Computed values

r2SCAN meta-GGA predicts that Al2In2PAs3 (C2/m) (+1.2% (001) biaxial strain) has a N(E) within ~0.2 eV of EF of 0.395 states/eV per atom, an elastic strain energy of 2.567 meV atom⁻¹ and an avg. in-plane stress (+ = tension) of 1.712 GPa.
HSE06 hybrid DFT predicts that HfTi2C2 (Immm) has a calculated bandgap energy of 0.00 eV.
DFT-LDA predicts that galena (PbS) (Fm-3m) (+1.5% uniaxial strain along [110]) has a mean atomic volume of 25.2 Å³/atom. As measured, unstrained PbS (Fm-3m) has a volume of 25.98 Å³/atom (200 K, diffraction).
rev-vdW-DF2 gives 1T-palladium diselenide (at 20 GPa) a N(E) within ~0.2 eV of EF of 0.405 states/eV per atom and an average band velocity magnitude at EF of 6.431 10⁵ m/s.
r2SCAN meta-GGA gives La6As3P (Cm) (+0.5% uniaxial strain along [100]) a mean atomic volume of 33.7 Å³/atom.
HSE06 hybrid DFT predicts that AgIr2Cu (P4/mmm) has a lowest zone-center optical phonon frequency (negative if imaginary) of 61.91 cm^-1.
DFT (PBEsol) predicts that SrCa2Mg6Sb6 (P-31m) has a mean atomic volume of 28.5 Å³/atom.
DFT (PBEsol) predicts that Cs2Li4Br5Cl (I-42m) has an ε(0) of 6.0.